Computed values

BaSrCdAs$_2$ (space group #36), -2% biaxial strain parallel to (001) by DFT (r2SCAN) → volume per atom 30.0 Å3/atom
SiO$_2$ (space group #33) by PET-OMAD-S (machine-learned potential) → volume per atom 15.2 Å3/atom [measured: SiO2 (P3221): volume = 12.56 Å³/atom (diffraction)]